Task: estimate the PET-MAD-S 1.6 (machine-learned potential) result for PbSi2Ge2 in Cm.
Answer: cell volume per atom 24.9 Å³/atom

Task: estimate the DFT-PBEsol result for orthorhombic YTiNO2 in I2_12_12_1, orthorhombic.
Answer: harmonic mean of the directional hole effective masses 0.857 m0, G_VRH 100.0 GPa, Hill-averaged Young's modulus 257.6 GPa, Poisson's ratio (Hill) 0.288, vL (polycrystal) 7.905 km/s and shear sound speed (polycrystalline) 4.316 km/s

Task: estimate the DFT-HSE06 result for rutile titanium(IV) oxide.
Answer: unit-cell parameter a 4.581 Å, lattice parameter c 2.944 Å, ρ 4.293 g/cm³, mean NN distance 1.938 Å and average distance d_avg from Ti to the 6 nearest atoms 1.952 Å
When TiO2 (P42/mnm) is measured, a = 4.593, c = 2.961 Å (rutile) and the density is 4.23 g/cm³ (rutile, from specific gravity).

Q: What does DFT-PBEsol give for tetragonal CaSrSb in I4/mmm, tetragonal?
A: The incompressibility is 32 GPa.

Task: estimate the GW (G₀W₀@HSE06) result for cubic KSrSb in F-43m, cubic.
Answer: computed band gap 2.42 eV

Q: What does DFT-PBEsol give for tetragonal Pt6InSi in P4/mmm, tetragonal?
A: The incompressibility is 244 GPa.

Task: estimate the DFT-PBEsol result for rhombohedral BaPdInGa in R3m, rhombohedral.
Answer: cell volume per atom 26.1 Å³/atom

Q: What does DFT-HSE06 give for tetragonal LaRhGe3 in I4mm, tetragonal (remark: without LO-TO splitting)?
A: The ω_max(Γ) is 263 cm^-1.
When it is measured, the highest zone-centre phonon is 267.1 cm⁻¹ (body-centred tetragonal, non-centrosymmetric, single crystal, 10 K, Raman scattering).

Task: estimate the MACE-MPA-0 (machine-learned potential) result for tetragonal Na2CdSnS4 in I-4, tetragonal.
Answer: formation energy -0.80 eV/atom

Q: What does r2SCAN+rVV10 give for cubic Sc3FeO in Pm-3m, cubic?
A: The magnetic moment is 0.23 μB per atom.

Q: What does M06-2X give for monoclinic BeHgS2 in Cm, monoclinic (+0.75% biaxial strain in the (001) plane)?
A: The computed lowest direct band-gap energy E_dir is 4.604 eV.

Task: estimate the DFT-HSE06 result for rhombohedral V3Mo3Ni2 in R32, rhombohedral (remark: doubtful: the cell isn't fully relaxed).
Answer: computed band gap 0.00 eV

Q: What does vdW-DF-cx give for tetragonal ZrScFePd in I4/mmm, tetragonal (remark: doubtful: it includes the strain energy of another functional's geometry)?
A: The enthalpy of mixing ΔH_mix from the P4/mmm end members Zr2FePd and Sc2FePd is -5.988 meV per atom.

Q: What does WC give for L12 TaRh3 (+2.4% uniaxial strain along [001])?
A: The electronic DOS in a window of about ±0.2 eV centered on the Fermi energy is 0.552 states/eV per atom and the Fermi-surface average of vF is 5.142 10⁵ m/s.

Task: estimate the DFT-r2SCAN result for hexagonal BaAgCu in P-6m2, hexagonal.
Answer: ρλ perpendicular to the c-axis 18.99 10⁻¹⁶ Ω m² and ρ × λ parallel to the c axis 30.72 10⁻¹⁶ Ω m²

Q: What does DFT-HSE06 give for tetragonal Sc2RuPd in P4/mmm, tetragonal?
A: The minimum optical phonon frequency ω_min at the Γ point (imaginary modes negative) is 132.3 cm^-1.

Q: What does DFT-HSE06 give for tetragonal cadmium carbodiimide in I-42d, tetragonal (on the lattice of ZnCN2) (remark: doubtful: a control may not isolate what it is meant to, or may not be quite as described)?
A: The computed band gap is 3.72 eV.

Task: estimate the DFT-PBEsol result for rhombohedral Co3PdGeSi3 in R3, rhombohedral.
Answer: single-crystal elastic constant C33 334.1 GPa, single-crystal elastic constant C44 81.09 GPa, Poisson's ratio (Hill) 0.320, vL (polycrystal) 6.362 km/s, shear sound speed (polycrystalline) 3.276 km/s and elastic Debye temperature θD 481.0 K

Q: What does BEEF-vdW give for cubic VRe in Pm-3m, cubic?
A: The formation energy is -0.36 eV/atom.

Q: What does DFT-HSE06 give for trigonal SrLaAl2Si2 in P-3m1, trigonal?
A: The single-crystal elastic constant C33 is 82.51 GPa, the single-crystal elastic constant C44 is 51.42 GPa, the Poisson's ratio (Hill) is 0.192, the vL (polycrystal) is 5.871 km/s, the shear sound speed (polycrystalline) is 3.627 km/s and the elastic Debye temperature θD is 414.2 K.

Task: estimate the DFT-r2SCAN result for monoclinic Cu3Au2Sn in C2/m, monoclinic (remark: doubtful: two programs disagree under PBEsol).
Answer: b-axis length 3.468 Å

Task: estimate the rSCAN result for trigonal MgBeSbH in P3m1, trigonal.
Answer: computed band gap 0.00 eV

Q: What does r2SCAN+SOC give for tetragonal AgLaCu in P4/nmm, tetragonal?
A: The electronic DOS in a window of about ±0.2 eV centered on the Fermi energy is 0.860 states/eV per atom.

Q: What does DFT (LDA) give for cubic CuGaC4P4 in P-43m, cubic?
A: The cell volume per atom is 28.0 Å³/atom.

Q: What does GW (G₀W₀@PBEsol) give for 3R-silver gallate (+2.25% shear strain between [1-100] and [11-20])?
A: The computed band gap is 1.68 eV.
Experiment gives unstrained AgGaO2 (3-layer polytype, R-3m) a band gap of 2.5 eV (powder, diffuse reflectance).

Q: What does DFT-r2SCAN give for tetragonal SrMnSn in P4/nmm, tetragonal (remark: not the ground state)?
A: The electronic DOS in a window of about ±0.4 eV centered on the Fermi energy is 0.502 states/eV per atom, the spin polarization near the Fermi level is -49.09 % and the maximum atom-resolved spin moment is 4.472 μB.

Task: estimate the DFT-PBEsol result for trigonal Pt3Li2 in P-3m1, trigonal.
Answer: electronic DOS in a window of about ±0.2 eV centered on the Fermi energy 0.433 states/eV per atom, G_VRH 64.52 GPa, Hill-averaged Young's modulus 169.5 GPa, single-crystal elastic constant C11 387.9 GPa, single-crystal elastic constant C12 132.5 GPa and single-crystal elastic constant C13 57.21 GPa

Q: What does HSEsol give for monoclinic LiCu2VS3Se in Cm, monoclinic?
A: The computed band gap is 1.85 eV.

Task: estimate the DFT-HSE06 result for tetragonal HfZrPdZn in P4mm, tetragonal (remark: doubtful: it includes the strain energy of another functional's geometry).
Answer: formation energy -0.45 eV/atom

Task: estimate the DFT-HSE06 result for tetragonal Zr4CN2 in I-4m2, tetragonal (on the lattice of Nb4CN2).
Answer: computed band gap 0.00 eV

Q: What does r2SCAN+D3(BJ) give for rhombohedral In2Sb2S3Se3 in R3m, rhombohedral (+2% biaxial strain in the (0001) plane) (remark: without LO-TO splitting)?
A: The ω_max(Γ) is 264 cm^-1.

Task: estimate the r2SCAN+D3(BJ) result for monoclinic ordered GeS0.5Se1.5 in Cm, monoclinic (-3.6% biaxial strain in the (001) plane).
Answer: unit-cell parameter a 10.62 Å, b-axis length 5.843 Å, lattice parameter c 6.211 Å, ρ 4.274 g/cm³, mean NN distance 2.289 Å and min. Ge–1NN distance 2.227 Å